Computed values

At the GAM level, Nb2VMn3 in P4/mmm shows a volume of 14 Å³ per atom.
According to B3LYP, K2ZnGeCl6 in R3 has a volume of 36 Å³ per atom.
In the lab, PtAl2 (Fm-3m) shows a volume of 17.20 Å³/atom (diffraction). According to r²SCAN, fluorite-type platinum dialuminide has a volume of 17 Å³ per atom.
At the HSE06 level, BaAgAu2Zn in No. 119 shows a volume of 24 Å³ per atom.